formula & space group & case & theory & remark & result & measured \\
\hline
Sc3InGaN5 & R3m & - & GGA-PBEsol & doubtful: it includes the strain energy of another functional's geometry & formation enthalpy -1.5 eV/atom & - \\
LaCuZr$_{2}$O$_{6}$ & P4/mmm & - & revPBE & - & theoretical direct gap E$_{g}$,dir 1.105 eV & - \\
BaMoP$_{2}$O$_{8}$ & C2/m & ε_[001] = -1%, uniaxial & GGA-PBEsol & - & maximum site-projected spin moment 1.662 μB; strain energy 0.457 meV atom⁻¹; uniaxial stress σ (positive in tension) -0.819 GPa & unstrained BaMoP2O8 (monoclinic yavapaiite-type, C2/m): ordered moment 1.42 μB (for Mo, 1.5 K, neutron powder diffraction) \\
CsTlF$_{2}$ & P4/mmm & - & GGA-PBEsol & - & wavenumber of the lowest-lying optical phonon at the Brillouin zone centre (negative if imaginary) -141.5 1/cm & - \\
holmium monophosphide (HoP) & Fm$\bar{3}$m & - & GGA-PBEsol & not the ground state & mean density of states in a window of roughly ±0.2 eV centred on E$_{F}$ 8.278 states/eV per atom; avg. Fermi velocity v$_{F}$ 0.297 10⁵ m/s; spin polarization near the Fermi level -97.28 %; maximum site-projected spin moment 3.721 μB & ordered moment 8.8 μB (NaCl type, for Ho, low temperature, neutron diffraction) \\
NaLiO & P6$_{3}$/mmc & - & GGA-PBE & - & cell length a 3.336 Å; cell length c 6.781 Å; mass density 2.334 g/cc; mean NN distance 2.139 Å & - \\
ordered W$_{0.5}$Mo$_{0.5}$Se$_{2}$ & P$\bar{3}$m1 & - & rSCAN & - & theoretical energy gap 0.9 eV & W0.5Mo0.5Se2 (monolayer, P63/mmc): optical gap 1.57 eV (monolayer, 300 K, photoluminescence) \\
AlB$_{3}$N$_{3}$P & Imm2 & at 6 GPa & GFN1-xTB (tight binding) & - & hole effective mass m$_{h}$* harmonically averaged over directions 1.013 m_0 & - \\
CdZn2SeTe2 & Cm & +1.2% biaxial strain in the (010) plane & r²SCAN & - & electron band mass 0.10 m_0 & - \\
Mn$_{2}$SnTiO$_{6}$ & R3 & - & LAK & - & maximum site-projected spin moment 4.423 μB & - \\
Pb2HfTiS6 & Amm2 & - & optB88-vdW & - & volume per atom 24 Å3/atom & - \\
ordered In$_{0.375}$Ga$_{0.5}$Al$_{0.125}$As & Pm & keeping the In$_{3}$Ga$_{4}$AlP$_{8}$ lattice & HSE06+D3(BJ)-ATM & - & theoretical energy gap 1.4 eV & - \\